r²SCAN+D4 gives Cd(OH)Cl in P63mc, #186 a bulk modulus of 48 GPa.
r²SCAN+rVV10 predicts that GdAuTe2 in P-421m, #113 has an energy of formation of -0.99 eV/atom.
r2SCAN gives Na5YO4 (011) in Immm, #71 a surface energy of 0.50 J/m2.
r2SCAN predicts that D019 WIr3 has an energy of formation of -0.37 eV/atom.
r²SCANh gives Li2Mg3Si2 in R3m, #160 a volume of 18.2 Å³/atom.
HSE06 predicts that ordered ZnSn0.5Si0.5N2 in Pmn21, #31 has a theoretical least direct gap of 2.59 eV, a theoretical band gap with spin-orbit coupling of 2.59 eV, a density of 5.90 g/cm³ and an energy above competing phases of 34 meV/atom.
Experiment gives CdSiAs2 (I-42d) a band gap of 1.55 eV, a band gap of 1.6 eV (chalcopyrite, 298 K) and a density of 5.12 g/cm³ (chalcopyrite, from lattice constants). HSE06 predicts that chalcopyrite CdSiAs2 has a theoretical least direct gap of 1.43 eV, a theoretical band gap with spin-orbit coupling of 1.38 eV, a density of 5.03 g/cm³ and an energy above competing phases of -42 meV/atom.
Boltzmann equation in r²SCAN+U, with Ra's mass set to 137.3 gives RaCuCdF7 in P21/c, #14 (temperature: 300, mass of: Ra, mass: 137.3) (remark: without scattering by spins) a mean lattice thermal conductivity at 300 K by the Boltzmann equation in r2SCAN+U, with one element's mass changed of 0.92 W/(m K), a lattice thermal conductivity in its best direction at 300 K by the Boltzmann equation in r2SCAN+U, with one element's mass changed of 0.97 W/(m K), a lattice thermal conductivity in its worst direction at 300 K by the Boltzmann equation in r2SCAN+U, with one element's mass changed of 0.87 W/(m K), a ratio of the best direction's lattice thermal conductivity to the worst's at 300 K by the Boltzmann equation in r2SCAN+U, with one element's mass changed of 1.11, a mean lattice thermal conductivity with one isotope of each element at 300 K by the Boltzmann equation in r2SCAN+U, with one element's mass changed of 0.92 W/(m K) and a lattice thermal conductivity along a at 300 K by the Boltzmann equation in r2SCAN+U, with one element's mass changed of 0.90 W/(m K).
r2SCAN gives HoRuSi in Pnma, #62 a ratio of the second-greatest to the greatest of the three principal plasma energies of 0.81, a share of sunlight that a flat surface absorbs of 49 %, a transmittance of daylight through a film 200 nm thick of 0.00 %, a plasmonic quality −ε1/ε2 at 555 nm of 0.00, a reflectance at 555 nm of 46 % and a contrast of the reflectance between polarisations at 555 nm of 11 points.
HSE06 with independent particles predicts that BaSr5O6 in C2/m, #12 has a Abbe number on HSE06's bands of 35.9, an electronic permittivity by independent particles on HSE06's bands of 3.31 and an absorption coefficient at 193 nm on HSE06's bands of 26.41 per μm.
PBEsol predicts that RbOs2O6 in Fd-3m, #227 (wavelength: 633, thickness: 10) has a contrast of the reflectance between polarisations at 633 nm of 0 points and a redness a* less yellowness b* of 78.2.
r2SCAN predicts that Mo2AlC MAX phase in P63/mmc, #194 has a shear modulus of 129 GPa and a Young's modulus of 322 GPa.
r2SCAN predicts that MgHg2O3 in Cmc21, #36 has an energy of formation of -1.11 eV/atom.
r²SCAN with the coupling to phonons predicts that Mg4In5Ga in P-1 has a Sommerfeld coefficient γ in r2SCAN, with any correction for spin-orbit coupling of 13.76 mJ/(mol K²).
r2SCAN gives the (100) surface of Mg2NiNb2O8 in C2/c an ionization energy of 5.89 eV.
r2SCAN gives the (210) surface of Fe2CoGa in F-43m a surface energy of 2.10 J/m2.